Computed values

| Formula | Space group | Case | experiment | Theory | Calculated smallest direct gap [eV] |
|---|---|---|---|---|---|
| Sr2HfS4 | Pbam | - | - | GW (G₀W₀@HSE06) | 2.930 |
| Al4As3Bi | P-43m | on the lattice of Ga4As3Bi | - | GW (G₀W₀@r2SCAN) | 1.140 |
| MgZn2O3 | I4/mmm | - | MgZn2O3 (alloy, P63mc): band gap = 3.99 eV (film, optical transmission) | DD-RSH-CAM | 5.540 |
| stannite-type CZGeS | - | - | band gap = 2.25 eV (stannite, 300 K, direct) | HISS | 2.162 |